Simulation summary

Calculations on Mg2Zn5Se7 (R3m) (fixed Mg2Zn5S7 cell) with HSE06 yield a computed VBM–CBM gap of 3.24 eV. With vdW-DF-C09, we obtain for NaMgCuF6 (P312) a largest single-site spin moment (m_max) of 1.029 Bohr magnetons. With PBEsol, we obtain for Cu2MnSiSe4 (I-42m) ((001)-plane biaxial strain: -0.8%) a net magnetization of 0.62 μB per atom. Calculations on tantalum diboride (TaB2) (I41/amd) with PBEsol yield a lowest Γ-point phonon frequency excluding acoustic modes (imaginary reported as negative) of 148.3 cm⁻¹, a phonon-limited basal-plane resistivity at 300 K of 8.064 μΩ cm, a phonon-limited resistivity along the c axis at 300 K of 8.829 μΩ cm, an electron-phonon interaction constant lambda of 0.688 and an electron MFP at 300 K of 7.630 nm. Measurements on TaB2 (AlB2 type, P6/mmm) find a resistivity of 33 μΩ cm. Calculations on CdBe3SeTe3 (Amm2) with r2SCAN yield an atomic volume of 24.1 Å³ per atom. With SevenNet-l3i5 (machine-learned potential), we obtain for Ta2WNi (P4/mmm) an elastic stiffness constant C44 of 65.15 GPa, a ν (Hill average) of 0.393, a v_L (polycrystal) of 4.332 km s⁻¹, a transverse elastic wave velocity in the polycrystal of 1.819 km s⁻¹ and an elastic Debye temperature θ_D of 242.9 K. With r2SCAN, we obtain for CsAg2Cl2I (P21/m) a lowest Γ-point phonon frequency excluding acoustic modes (imaginary reported as negative) of 23.79 cm⁻¹, a relative permittivity ε_r (electronic contribution, averaged over directions) of 3.297 and a directionally averaged long-wavelength refractive index of 1.816. Calculations on ZnSiN2 (R-3m) (at 2 GPa) with PBEsol yield a cell parameter a of 2.814 angstrom, a c-axis lattice parameter of 14.86 angstrom, a mass density of 5.940 g/cc, an average nearest-neighbor distance of 1.982 angstrom, a minimum first-shell distance around N of 1.912 angstrom and a d_max from N to its first coordination shell of 1.912 angstrom. With SevenNet-0+D3(BJ) (machine-learned potential), we obtain for Sr6SnGeNF (F-43m) a VRH shear modulus G of 17.40 GPa, a Young's modulus (Voigt–Reuss–Hill average) of 44.48 GPa, an elastic stiffness constant C11 of 59.45 GPa, an elastic stiffness constant C12 of 20.38 GPa, an elastic stiffness constant C44 of 16.11 GPa and a ν (Hill average) of 0.278. Calculations on Au2CdHfSe2Te2 (Fmm2) with PBEsol yield a lowest Γ-point phonon frequency excluding acoustic modes (imaginary reported as negative) of -28.01 cm⁻¹. With PBEsol+D3(BJ), we obtain for gallium bismide (GaBi) (Fm-3m) an atomic volume of 24.4 Å³ per atom. With MACE-MPA-0 (machine-learned potential), we obtain for monoclinic LiMnO2 (C2/m) (remark: not the ground state; without LO-TO splitting) a maximum zone-center phonon frequency (no LO-TO splitting) of 558 cm⁻¹. In experiments on LiMnO2 (Pmmn), the highest zone-centre phonon is 657 cm⁻¹ (powder, Raman). With r²SCAN+D4, we obtain for Zn4SeTe3 (Pmm2) a conduction-band effective mass of 0.12 m_e. With r2SCAN, we obtain for stannite Cu2CdSiTe4 (I-42m) (+1.5% biaxial strain in the (001) plane) a computed VBM–CBM gap of 0.60 eV. With r2SCAN, we obtain for MoPt (P4/mmm) an atomic volume of 15.1 Å³ per atom. Calculations on Al5P4As (Imm2) with GFN1-xTB (tight binding) yield a lowest Γ-point phonon frequency excluding acoustic modes (imaginary reported as negative) of 75.18 cm⁻¹.